First-principles data

According to r2SCAN+U+rVV10, YMnO3 [No. 11] has a largest local moment of 3.31 Bohr magnetons, a magnetic polarization J of 0.00 T and an energy change from FM to the most stable non-FM ordering of -18 meV per magnetic atom. Measurements on YMnO3 (hexagonal ferroelectric, P63cm) find an ordered moment of 3.09 μB (for Mn, 1.5 K, neutron powder diffraction). Measurements on YMnO3 (hexagonal, P63cm) find a saturation moment per atom of 0.04 μB (in a saturating field, average per Mn over oxygen-deficient strained film on Al2O3 with coexisting ferromagnetic and antiferromagnetic regions, SQUID magnetometry).
At the r2SCAN+rVV10 level, Cs2Zn3Se4 [No. 72] shows a volumetric mass density of 5.12 g/cc, a formation energy with respect to competing phases of -42 meV atom⁻¹ and a cohesive energy of the solid of 3.04 eV/atom.
According to diffusion Monte Carlo on cohesion (with LDA's fixed nodes), NaBeSb [No. 194] has a DMC atomization energy per atom of 2.62 eV/atom.
At the PBE level, LaCrSe3 [No. 62] shows a V/N of 22.6 Å^3/atom.
According to r2SCAN+U, Y2CrO4 [No. 71] has a V/N of 14.4 Å^3/atom.
According to HSE06, 4H-BaMnO3 [No. 194] has a Heyd–Scuseria–Ernzerhof (HSE06) energy gap Eg of 3.42 eV.
At the PBE level, Hf3Ta3Ge2Si [P4/nmm] shows a calculated bandgap energy of 0.00 eV.
At the r2SCAN level, PdF3 [No. 102] shows a largest local moment of 1.28 Bohr magnetons, a magnetic polarization J of 0.00 T and an energy change from FM to the most stable non-FM ordering of -28 meV per magnetic atom. Experiment gives PdF3 (LiSbF6 type, R-3) a saturation moment per atom of 0.225 μB (4.2 K, magnetization vs 1/H). Experiment gives PdF3 (R-3) an ordered moment of 1.75 μB (powder, for Pd, neutron diffraction).